Computed values

- Li$_{3}$SbS$_{4}$ (#215): PBEsol0 calculated bandgap 4.45 eV
- MgGd$_{2}$Ge$_{2}$ (#127), (100) plane strained biaxially by +1%: DFT-PBEsol unit-cell parameter c 4.266 angstrom, density ρ 7.144 g/cm3, average nearest-neighbor distance ⟨d$_{NN}$⟩ 2.765 angstrom, minimum distance from Gd to its nearest neighbors 2.963 angstrom, longest Gd–neighbour distance in the first coordination sphere 3.810 angstrom, ε$_{⊥}$ (normal to the (100) plane) -0.728 % [lab value: unstrained MgGd2Ge2 (P4/mbm): a = 7.291, c = 4.283 Å (diffraction)]
- WPtNi (#44), +3.6% shear, axes [001] and [100]: DFT-PBEsol average nearest-neighbor distance ⟨d$_{NN}$⟩ 2.614 angstrom, minimum distance from Pt to its nearest neighbors 2.618 angstrom, longest Pt–neighbour distance in the first coordination sphere 2.715 angstrom
- Bi3AlMn2 (P-6m2, hexagonal), at 9 GPa: DFT (LDA) electronic density of states near the Fermi level (within about 0.2 eV) 1.011 states/eV per atom, DOS spin polarization near E$_{F}$ -57.04 %, maximum site-projected spin moment 2.488 μB
- ordered Sc$_{0.25}$Al$_{0.25}$Ga$_{0.5}$N (#6), +5.4% shear, axes [001] and [100]: GW (G0W0@PBE) calculated lowest direct bandgap 3.877 eV
- rock-salt BaO (Fm-3m), at 2 GPa: rigid-ion Morse (force field) (remark: without LO-TO splitting) top zone-centre optical mode 291 cm^-1 [lab value: BaO (Fm-3m) at ambient pressure: highest zone-centre phonon = 146 cm⁻¹ (infrared TO mode)]
- Sn2SeTe (Cm), +0.75% uniaxial strain along [001]: DFT-PBEsol longest Te–neighbour distance in the first coordination sphere 3.231 angstrom, strain averaged over the two transverse directions -0.255 %
- ordered MoS$_{0.75}$Se$_{0.75}$Te$_{0.5}$ (#156), (0001) plane strained biaxially by +0.8%: PBE+D3(BJ) a-axis length 3.302 angstrom, unit-cell parameter c 25.37 angstrom, density ρ 6.740 g/cm3, average nearest-neighbor distance ⟨d$_{NN}$⟩ 2.515 angstrom, minimum distance from S to its nearest neighbors 2.428 angstrom, longest S–neighbour distance in the first coordination sphere 2.438 angstrom
- wurtzite HgSe: HSE06+D3(BJ) calculated bandgap 0.00 eV [lab value: HgSe (F-43m): band gap = 0.0 eV (zero-gap material)]
- B1 ScSb: DFT (LDA) V/N 23.8 Å3/atom [lab value: volume = 25.05 Å³/atom (diffraction)]
- AlB2-type ZrB$_{2}$ (#191), +1.2% axial strain in the [11-20] direction: DFT-PBE (remark: without LO-TO splitting) top zone-centre optical mode 760 cm^-1
- Li7Mn4CoO12 (C2): DFT-HSE06 (remark: not the ground state) maximum site-projected spin moment 3.709 μB
- CoCdSn$_{4}$ (#140): DFT-PBE total magnetic moment per atom 0.06 μB per atom
- TiO2-II (Pbcn): DFT-PBEsol V/N 10.1 Å3/atom [lab value: TiO2 (P42/mnm): volume = 10.41 Å³/atom (diffraction)]
- CsRbZrI$_{6}$ (#216): DFT-PBE ν$_{VRH}$ 0.289, longitudinal sound speed in the polycrystalline material 1.808 km/s, v$_{t}$ (polycrystal) 0.984 km/s, Θ$_{D}$ (elastic) 90.11 K
- HfRh3 (Pm-3m): SCAN electronic density of states near the Fermi level (within about 0.2 eV) 0.763 states/eV per atom, average electron speed at the Fermi level 4.751 10⁵ m/s
- TiN, -0.8% axial strain in the [111] direction: DFT-PBEsol electronic density of states near the Fermi level (within about 0.2 eV) 0.404 states/eV per atom, average electron speed at the Fermi level 7.277 10⁵ m/s, total energy per atom referenced to zero strain 0.810 meV per atom, uniaxial stress (tension positive) -3.460 GPa
- NiPdGeSi (Pmn21): SevenNet-0 (machine-learned potential) (remark: doubtful: it relaxed to a cell whose proportions differ from the given one's by over 8%) lowest zone-center optical phonon frequency (negative if imaginary) 72.05 cm^-1
- PbGeO4 (Cmmm): DFT-PBE V/N 12.0 Å3/atom
- Ge (#139), initial structure: I4/mmm: RPBE (remark: doubtful: it includes the strain energy of another functional's geometry) E − E(diamond structure) 357.2 meV per atom
- CoCu (#221): PET-OMat-S (machine-learned potential) V/N 11.3 Å3/atom
- PdCdSb3 (I4mm): rVV10 (remark: doubtful) electronic density of states near the Fermi level (within about 0.2 eV) 0.488 states/eV per atom
- LiLu$_{4}$AlSe$_{8}$ (#216), (110) plane strained biaxially by -1.2%: DFT-PBE conduction-band effective mass 0.27 m_0
- Ni$_{3}$Tl$_{2}$Ga (#194): DFT-PBE ΔE$_{f}$ 0.10 eV atom⁻¹
- Heusler Co2FeIn (Fm-3m): revPBE total magnetic moment per atom 1.31 μB per atom
- Cu$_{2}$Fe$_{2}$O$_{3}$ (#141): PBE+U total magnetic moment per atom 0.00 μB per atom
- ordered Mg$_{0.5}$Zn$_{0.5}$O (#160), (0001) plane strained biaxially by +2.4%: DFT-r2SCAN total energy per atom referenced to zero strain 11.01 meV per atom, half-trace of the in-plane stress tensor (compression negative) 6.081 GPa
- GeSi$_{2}$ (#156): GFN1-xTB (tight binding) Hill shear modulus 42.07 GPa, E$_{Hill}$ 107.4 GPa, elastic modulus C$_{11}$ 142.6 GPa, elastic modulus C$_{12}$ 52.53 GPa, elastic modulus C$_{13}$ 45.32 GPa, elastic modulus C$_{33}$ 149.7 GPa
- NiAs-type CrTe, ε$_{biax}$ = -3% in the (0001) plane, all other strains zero: BLYP total magnetic moment per atom 1.96 μB per atom [lab value: unstrained CrTe (P63/mmc): saturation moment per atom = 1.2 μB]
- Fe$_{4}$PbGe$_{6}$ (#121): DFT-PBE total magnetic moment per atom 0.17 μB per atom
- MnP-type NiSi (#62), (001) plane strained biaxially by +1%: DFT-PBEsol electronic density of states near the Fermi level (within about 0.2 eV) 0.248 states/eV per atom, total energy per atom referenced to zero strain 2.631 meV per atom, half-trace of the in-plane stress tensor (compression negative) 3.418 GPa
- Rb2PtCl4 (P4/mmm), +3% uniaxial strain along [110]: mBJ calculated bandgap 2.63 eV